DFT results

Task: estimate the WC result for Si2CGe (space group #115) (-1% uniaxial strain along [100]).
Answer: DOS near E_F (about ±0.2 eV) 0.107 states/eV per atom

Q: What does r2SCAN give for monoclinic Ga2S3 (space group Cc)?
A: The volume per atom is 22.0 Å3/atom.
Experimentally, Ga2S3 (Cc) has a volume of 21.34 Å³/atom (294 K, diffraction).

Task: estimate the DD-r2SCANH result for ilmenite CdSnO3 (space group R-3) (+1.5% uniaxial strain along [11-20], other dimensions held).
Answer: calculated smallest valence-to-conduction band gap at the same k-point 3.684 eV
In experiments on unstrained CdSnO3 (ilmenite, R-3), the band gap is 3.07 eV.

Task: estimate the PBEsol result for germanium(IV) sulfide (space group #122) (+2.4% uniaxial strain along [110]).
Answer: volume per atom 23.7 Å3/atom
In experiments on unstrained GeS2 (I-42d), the volume is 22.88 Å³/atom (diffraction).

Q: What does PBEsol give for Cu3In2AlO6 (space group #12) (remark: doubtful)?
A: The mean electronic dielectric constant ε_∞ is 5.596, the directionally averaged lattice thermal conductivity κ_L at 300 K is 15.60 W/(m·K), the orientation-averaged phonon thermal conductivity at 300 K for isotopically pure material is 15.74 W/(m·K) and the long-wavelength index of refraction (isotropic average) is 2.366.

Task: estimate the TASK result for InGaN2 (space group R3m) (at 8 GPa).
Answer: calculated smallest valence-to-conduction band gap at the same k-point 1.170 eV
Measurements on In0.5Ga0.5N (alloy, wurtzite, P63mc) find a band gap of 1.75 eV (film, 295 K, optical absorption).

Task: estimate the N12 result for Hf2Ga (space group #139).
Answer: formation energy -0.39 eV atom⁻¹

Task: estimate the PBEsol result for MoPt2Al (space group #123).
Answer: formation energy -0.60 eV atom⁻¹

Task: estimate the PBEsol result for Co2Si2Ge (space group #164) (on the lattice of Co2Ga2Ge).
Answer: DOS near E_F (about ±0.2 eV) 0.408 states/eV per atom, orientationally averaged unscreened plasma frequency 3.308 eV, bare in-plane plasma frequency ω_p,ab 3.637 eV, c-axis Drude plasma frequency 2.523 eV, directionally averaged resistivity–mean free path product 18.62 10⁻¹⁶ Ω m² and in-plane ρ_0 × λ (⊥ c) 16.02 10⁻¹⁶ Ω m²

Q: What does HSE06 give for SrCaMgPAs (space group #36) (at 1.5 GPa)?
A: The longest center-to-vertex distance in the Sr coordination polyhedron is 3.685 Å and the volumetric strain is -3.146 %.

Q: What does r2SCAN give for CsNaMoCl6 (space group #149) (-2.4% biaxial strain in the (0001) plane) (remark: without LO-TO splitting)?
A: The highest-frequency Γ mode without LO–TO splitting is 327 cm^-1.

Q: What does HSE06 give for NaSrAs (space group F-43m)?
A: The calculated bandgap energy is 1.99 eV.

Task: estimate the PET-OMAD-S (machine-learned potential) result for In4PNSb2 (space group R3m) (remark: without LO-TO splitting).
Answer: highest-frequency Γ mode without LO–TO splitting 499 cm^-1

Task: estimate the PBEsol+SOC result for VMo (space group Fd-3m).
Answer: calculated bandgap energy 0.00 eV

Q: What does r2SCAN give for Be2CdZnO4 (space group P3m1)?
A: The volume per atom is 10.1 Å3/atom.

Q: What does PBEsol give for Al7P4Sb3 (space group R3)?
A: The low-frequency dielectric constant is 12.3.

Q: What does r2SCAN give for AuBiOTe (space group #67) (at 1.5 GPa)?
A: The volume per atom is 21.4 Å3/atom.

Task: estimate the r2SCAN result for Sc2NiZn (space group #38) (remark: without LO-TO splitting).
Answer: highest-frequency Γ mode without LO–TO splitting 260 cm^-1

Q: What does r2SCAN give for Hg3Zn5S5Se3 (space group P3m1) (-1.2% biaxial strain in the (0001) plane)?
A: The volume per atom is 22.6 Å3/atom.

Task: estimate the PET-OMat-S (machine-learned potential) result for MoRu4Co (space group #146) (+0.8% biaxial strain in the (0001) plane) (remark: without LO-TO splitting).
Answer: highest-frequency Γ mode without LO–TO splitting 229 cm^-1

Task: estimate the r2SCAN result for MgBeGe2AsP3 (space group #1).
Answer: conduction-band effective mass 0.24 m0

Q: What does HISS+SOC give for Na2CaHfTe4 (space group #10) (remark: doubtful)?
A: The conduction-band effective mass is 0.42 m0.

Task: estimate the SCAN0 result for GaAlAsSb (space group Pmc21) (+1% biaxial strain in the (100) plane).
Answer: volume per atom 25.7 Å3/atom

Q: What does PBEsol give for Sr4P2HBr (space group #166)?
A: The low-frequency dielectric constant is 16.8.